Computed values

Compound, Space group, System, Theory, Remark, Result, observed
ordered Ga0.25Al0.75N, #38, "-1.5% biaxial strain parallel to (001), zero out-of-plane strain", GLLB-SC, -, calculated bandgap energy 5.6 eV, "Ga0.25Al0.75N (alloy, wurtzite, P63mc): band gap = 5.25 eV (film, 300 K, deep-UV photoluminescence)"
CaBi2O6, #162, biaxially strained by -0.5% in the (0001) plane, r2SCAN+rVV10, -, calculated min. direct gap 2.116 eV, -
K5AuO2Se, P4/mmm, -, hybrid DFT (HSE06), without LO-TO splitting, top zone-centre optical mode 607 cm^-1, -
BaSn2Te3, #164, -, DFT-PBEsol, -, θD from elastic constants 198.2 K, -
Cd2HgZnS4, #115, -, PBE0@PBE, -, calculated bandgap energy 2.4 eV, -
CaFeMnGe2, I-4m2, -, mBEEF, -, net magnetization 1.2 μB/atom, -
delafossite PdCoO2, -, +1.5% uniaxial strain parallel to [0001], DFT (r2SCAN), doubtful: two programs disagree under PBEsol, ωp ∥ c 0.273 eV; (ρλ)_c 4111 10⁻¹⁶ Ω m², "unstrained PdCoO2 (R-3m): plasma energy = 0.285 eV (single crystal, along c, 295 K, polarized reflectance)"
stannite Cu2ZnSiTe4, #121, "+2.4% biaxial strain parallel to (100), zero out-of-plane strain", DFT-PBEsol, -, frequency of the lowest Γ-point optical mode (negative values denote imaginary frequencies) 57.11 cm^-1, -
ordered CaS0.5Se0.5, #123, -, DFT (r2SCAN), -, calculated bandgap energy 2.7 eV, -
FeCo2NiB2, Fmm2, -, rMS-RPBEl, -, net magnetization 0.9 μB/atom, -
Ge3SSe2, #15, -, DFT (r2SCAN), -, crystallographic density Dx 5.283 g/cm3; mean NN distance 2.714 Å; unit-cell edge length a 6.779 Å; unit-cell edge length b 11.80 Å; lattice parameter c 6.798 Å; interaxial angle β in the conventional cell 109.5 degrees, -
HfFeIrIn, F-43m, +1.2% biaxial strain in the (110) plane, DFT-PBEsol, -, density of states within about 0.2 eV of the Fermi energy 0.273 states/eV per atom; mean Fermi velocity ⟨vF⟩ 2.379 10⁵ m/s; ΔE vs. the undeformed cell 5.093 meV/atom; mean biaxial stress (tension positive) 4.194 GPa, -
InB2N2P, #156, -, HISS, -, density of states within about 0.4 eV of the Fermi energy 0.155 states/eV per atom, -
Ga4Al, C2/m, -, DFT (r2SCAN), -, density of states within about 0.2 eV of the Fermi energy 0.369 states/eV per atom, -
Y3Ni2CuAl3, #189, -, DFT-PBEsol, without LO-TO splitting, top zone-centre optical mode 295 cm^-1, -
MgZn5S5Se, #156, -, PET-MAD-S 1.6 (machine-learned potential), -, formation energy from the elements -1.1 eV/atom, -
AgAcPH, #129, -, r2SCAN+SOC, -, calculated min. direct gap 0.333 eV, -
Pt2Ag2Zn, #139, -, hybrid DFT (HSE06), -, elastic stiffness coefficient c33 163.3 GPa; elastic stiffness coefficient c44 68.66 GPa; Hill-averaged Poisson ratio 0.356; longitudinal acoustic velocity (polycrystalline average) 3.800 km/s; isotropic aggregate VS 1.796 km/s; θD from elastic constants 240.3 K, -
BaCuAg, #38, -, r2SCAN+rVV10+SOC, -, density of states within about 0.4 eV of the Fermi energy 0.431 states/eV per atom, -
Si2GeSn, R3m, -, PET-MAD-S 1.6 (machine-learned potential), -, cell volume per atom 24 A^3/atom, -
La2O3, #132, -, DFT (r2SCAN), -, ω_max(Γ) of the simulation cell 545.8 cm^-1, -
Cd3In2GaP3Se3, #8, biaxially strained by +0.8% in the (010) plane, PET-OMat-S (machine-learned potential), -, frequency of the lowest Γ-point optical mode (negative values denote imaginary frequencies) 45.12 cm^-1, -
AsN2F5, #71, -, HSE06+D3(BJ), -, bulk modulus B0 12 GPa, -
ZrCl4, #121, under 4 GPa, HSE06+D3, -, cell volume per atom 26 A^3/atom, ZrCl4 (P2/c) at ambient pressure: volume = 27.82 Å³/atom (diffraction)
AlRuGa, #47, -, SOGGA, without LO-TO splitting, top zone-centre optical mode 390 cm^-1, -
YC2, #191, -, DFT (LDA), -, density of states within about 0.2 eV of the Fermi energy 0.372 states/eV per atom; mean Fermi velocity ⟨vF⟩ 6.781 10⁵ m/s, -
InSiTe3, #162, -, rVV10, -, cell volume per atom 32 A^3/atom, -
ScAgSe2, #156, -, DFT-PBEsol, -, reciprocal of the direction-averaged inverse hole effective mass 0.304 m_e; Hill shear modulus 17.38 GPa; isotropic Young's modulus in the Voigt–Reuss–Hill (VRH) scheme 48.03 GPa; elastic stiffness coefficient c11 93.61 GPa; elastic stiffness coefficient c12 46.48 GPa, -
ZrRu4Ga3, P4/mmm, -, MACE-MPA-0 (machine-learned potential), -, frequency of the lowest Γ-point optical mode (negative values denote imaginary frequencies) 85.73 cm^-1, -
Y3AlN4, #160, -, r2SCAN+D3(BJ), -, calculated min. direct gap 2.728 eV, -
ordered Ga0.8Al0.2As, #160, -, optB88-vdW, -, reciprocal of the direction-averaged inverse hole effective mass 0.095 m_e, -
LaZrCu2Sb2, P-3m1, -, hybrid DFT (HSE06), -, cell volume per atom 22 A^3/atom, -